First-principles data

PET-OMAD-S (machine-learned potential) predicts that HfWN2 [P-6m2] has a G_H of 134.2 GPa, a polycrystalline Young's modulus (Hill) of 349.1 GPa, a single-crystal elastic constant C11 of 463.1 GPa, a single-crystal elastic constant C12 of 203.3 GPa, a single-crystal elastic constant C13 of 216.2 GPa and a single-crystal elastic constant C33 of 425.4 GPa.
MACE-MPA-0 (machine-learned potential) gives FeGa [Pm-3m] a G_H of 30.24 GPa, a polycrystalline Young's modulus (Hill) of 83.29 GPa, a single-crystal elastic constant C11 of 115.7 GPa, a single-crystal elastic constant C12 of 111.7 GPa, a single-crystal elastic constant C44 of 91.32 GPa and a Poisson's ratio ν_H in the Hill approximation of 0.377.
PBEsol gives rock-salt SnS [Fm-3m] (at the lattice parameters of PbS) a G_H of 29.58 GPa, a polycrystalline Young's modulus (Hill) of 72.36 GPa, a single-crystal elastic constant C11 of 107.4 GPa, a single-crystal elastic constant C12 of 11.62 GPa, a single-crystal elastic constant C44 of 21.21 GPa and a Poisson's ratio ν_H in the Hill approximation of 0.223. Experimentally, unstrained SnS (Pnma) has a shear modulus of 23.11 GPa (polycrystal, 97% dense, ultrasonic speeds), a Young's modulus of 39.6 GPa (ultrasonic pulse echo) and a Poisson's ratio of 0.251 (polycrystal, 97% dense, ultrasonic longitudinal and transverse speeds).
LDA gives InN a G_H of 56.37 GPa, a polycrystalline Young's modulus (Hill) of 149.7 GPa, a single-crystal elastic constant C11 of 226.8 GPa, a single-crystal elastic constant C12 of 114.3 GPa, a single-crystal elastic constant C13 of 94.56 GPa and a single-crystal elastic constant C33 of 239.3 GPa. Measurements on it find a C12 of 104 GPa (wurtzite, 300 K). Measurements on InN (P63mc) find a C11 of 225 GPa (film, grazing-incidence inelastic x-ray scattering), a C13 of 108 GPa (film, grazing-incidence inelastic x-ray scattering) and a C33 of 265 GPa (film, grazing-incidence inelastic x-ray scattering).
PET-OMAD-S (machine-learned potential) predicts that tetragonal Cs2AuPCl6 [P4/mmm] has a G_H of 14.07 GPa, a polycrystalline Young's modulus (Hill) of 36.44 GPa, a single-crystal elastic constant C11 of 74.29 GPa, a single-crystal elastic constant C12 of 30.12 GPa, a single-crystal elastic constant C13 of 14.54 GPa and a single-crystal elastic constant C33 of 31.31 GPa.
Stillinger-Weber (force field) gives orthorhombic Cd2HgS3 [Imm2] a G_H of 35.19 GPa, a polycrystalline Young's modulus (Hill) of 89.09 GPa, a Poisson's ratio ν_H in the Hill approximation of 0.266, a longitudinal wave velocity of the polycrystalline aggregate of 4.365 km/s, a transverse elastic wave velocity in the polycrystal of 2.466 km/s and a Debye temperature from elastic constants of 279.5 K.
PET-MAD-S 1.6 (machine-learned potential) gives monoclinic InSc5N6 [Cm] a G_H of 67.67 GPa, a polycrystalline Young's modulus (Hill) of 177.0 GPa, a Poisson's ratio ν_H in the Hill approximation of 0.308, a longitudinal wave velocity of the polycrystalline aggregate of 7.508 km/s, a transverse elastic wave velocity in the polycrystal of 3.954 km/s and a Debye temperature from elastic constants of 552.2 K.
MACE-MPA-0 (machine-learned potential) gives hexagonal HfTa2NbN4 [P-6m2] (P-6m2 configuration, 20% heteroatomic pairs) a G_H of 167.6 GPa, a polycrystalline Young's modulus (Hill) of 430.4 GPa, a maximum zone-centre phonon frequency ω_max of the modelled cell of 627.5 cm⁻¹ and an E_rel (reference: P3m1 ordering, 20% unlike pairs) of -1.409 meV per atom.